Computed values

GGA-PBE run on TaV2MoCN3 [P3m1], +2.4% biaxial strain parallel to (0001), zero out-of-plane strain (remark: doubtful) finished: energy relative to the unstrained cell = 23.89 meV/atom
optB88-vdW run on h-boron nitride [P63/mmc], uniaxial strain ∥ [0001]: +3%, transverse dimensions constant finished: energy relative to the unstrained cell = 1.163 meV/atom, uniaxial stress, positive in tension = 1.228 GPa
GGA-PBE run on ordered Ge0.75Si1.25C [Pm], +1.6% isotropic strain within the (100) plane finished: volume = 14.0 Å³ per atom
WC run on TiPtSi2 [P21/m], +2.25% biaxial strain parallel to (001), zero out-of-plane strain finished: density of states within about 0.2 eV of the Fermi level = 0.379 states/eV per atom, energy relative to the unstrained cell = 15.89 meV/atom, mean in-plane stress, positive in tension = 6.787 GPa
MACE-MPA-0 (machine-learned potential) run on Ni2PI [P3m1] (remark: doubtful: it relaxed to a cell whose proportions differ from the given one's by over 8%) finished: elastic constant C44 = 4.14 GPa, Poisson's ratio (Hill average) = 0.326, longitudinal speed of sound in a polycrystal = 2.708 km/s, transverse speed of sound in a polycrystal = 1.376 km/s, elastic Debye temperature = 162.6 K
vdW-DF-cx run on BaCaTi2O6 [Fm-3m], +0.75% isotropic strain within the (111) plane (remark: doubtful: the result may have an error that comes from the set-up or the analysis) finished: hole mass (harmonic mean over directions) = 1.179 m_e
GGA-PBEsol run on PdPt2Co3O6 [C2/m], -1.2% biaxial strain in the (001) plane finished: density of states within about 0.4 eV of the Fermi level = 0.271 states/eV per atom, energy relative to the unstrained cell = 4.357 meV/atom, mean in-plane stress, positive in tension = -5.488 GPa
LDA run on Ni10Zn3Si3 [Amm2], -0.75% isotropic strain within the (010) plane finished: density of states within about 0.4 eV of the Fermi level = 0.499 states/eV per atom
CHGNet 0.3.0 (machine-learned potential) run on HgAg3 [Pm-3m] finished: bulk modulus = 65 GPa
GGA-PBEsol run on AlBNAs [R3m], -1.5% isotropic strain within the (10-10) plane finished: energy relative to the unstrained cell = 6.663 meV/atom, mean in-plane stress, positive in tension = -5.782 GPa
AM05 run on Hf3Ti3Al6C10 [P-3m1] finished: density of states within about 0.4 eV of the Fermi level = 0.119 states/eV per atom
GGA-PBE run on Hg2O (mercury(I) oxide) [Pn-3m] finished: density = 9.369 g/cm³, mean distance to the nearest neighbour = 2.290 Å, lattice constant a = 5.288 Å, mean distance from the Hg site to its 2 nearest neighbours = 2.290 Å
GGA-PBEsol run on L12-ordered Fe3Pt finished: net magnetic moment = 2.05 μB per atom [measured: saturation moment per atom 2.24 μB (Cu3Au type, 0 K, ordered state)]
PET-OMAD-S (machine-learned potential) run on YTaO4 (yttrium tantalate) [P-4m2] finished: volume = 11.2 Å³ per atom [measured: YTaO4 (P2/c): volume 12.22 Å³/atom (diffraction)]
GGA-PBE run on Al3PAs2 [I-4m2] finished: static dielectric constant = 11.2
CHGNet 0.3.0 (machine-learned potential) run on PtNiSi2 [P21], +2% biaxial strain in the (001) plane finished: volume = 14.1 Å³ per atom